Calculated properties

## MnRuIr4 [P2/m]
PBEsol+SOC results
theoretical bandgap energy: 0.00 eV

## titanium tritelluride [P2₁/m, no. 11], -1.5% strain applied along the [100] axis
optB88-vdW results
theoretical bandgap energy: 0.00 eV

## CeNi [Pm-3m]
HSEsol+SOC results
theoretical bandgap energy: 0.00 eV
expt.: CeNi (Cmcm): band gap 0 eV (a metal, no gap)

## Y3RuSn3Ge2 [P-62m]
LDA results
theoretical bandgap energy: 0.00 eV

## Hf₃Co₄Al [R3̄m, no. 166]
v2-sregTM results
theoretical bandgap energy: 0.00 eV

## Ga3Sc4BN8 [P3m1]
r2SCAN results
theoretical bandgap energy: 2.24 eV

## ordered Hf₀.₅Zr₀.₅SSe [P2/m, no. 10]
HSEsol results
theoretical bandgap energy: 1.05 eV

## K2Se5 [C2/m], at 4 GPa
r²SCAN+D3(BJ) results
theoretical bandgap energy: 0.80 eV